First-principles data

tetragonal barium manganese phosphide (BaMn2P2) (space group No. 139)
functional: SCAN
volume: 21.0 Å³/atom
measured: volume 21.29 Å³/atom (diffraction)

cubic perovskite TiCaO3
functional: MS2
lattice constant a: 3.853 Å
measured: a = 3.81 Å (E2_1 (perovskite type))

ThCr2Si2-type Pd2BaAs2
functional: PBE
energy of formation: -0.76 eV/atom

C15 Mo2Zr
functional: revTPSS
net moment: 0.00 μB/atom